{"compound": "thortveitite-type indium germanate", "space_group": "C2/m, No. 12", "method": "DFT-r2SCAN", "mean atomic volume [Å³ per atom]": 13.0, "lab value": "volume = 12.54 Å³/atom (diffraction)"}
{"compound": "MgZrN2", "space_group": "I41/amd", "method": "derived from r2SCAN and from AFQMC on cohesion (with the RPA's size correction)", "atomization energy per unit volume calculated with AFQMC [eV/Å³]": 0.518}
{"compound": "rock-salt cesium fluoride", "method": "r2SCAN+rVV10", "ΔEf [eV per atom]": -2.92, "lab value": "formation enthalpy = -553.4 kJ/mol (298.15 K, evaluated thermochemical data)"}
{"compound": "orthorhombic calcium hafnate", "space_group": "Pnma, No. 62", "method": "DFT-HSE06", "Young's modulus E from the HSE06 hybrid functional [GPa]": 254, "shear modulus (HSE06) [GPa]": 102, "B (HSE06) [GPa]": 168, "acoustic impedance Z [MRayl]": 45.96}
{"compound": "(11-22) Y10NiAl3 surface", "space_group": "P63/mmc, No. 194", "method": "DFT-r2SCAN", "E_surf [J/m^2]": 1.19}
{"compound": "zinc metasilicate ilmenite", "method": "DFT-r2SCAN", "density ρ [g cm⁻³]": 5.24, "decomposition energy ΔEd (compound minus competing phases) [meV/atom]": 115, "cohesive energy [eV per atom]": 5.31, "lab value": "density = 5.253 g/cm³ (ilmenite, X-ray density, powder X-ray diffraction)"}
{"compound": "Ti2Sn", "space_group": "P63/mmc, No. 194", "method": "DFT-r2SCAN", "bulk modulus K [GPa]": 122}
{"compound": "MgHgSn2As4", "space_group": "I-4", "method": "G₀W₀@r2SCAN (with r2SCAN's spin-orbit coupling added)", "theoretical lowest direct energy gap at the G0W0 level including spin–orbit interaction [eV]": 0.31, "theoretical G₀W₀+SOC gap difference Eg(direct) − Eg(fundamental) [eV]": 0.00}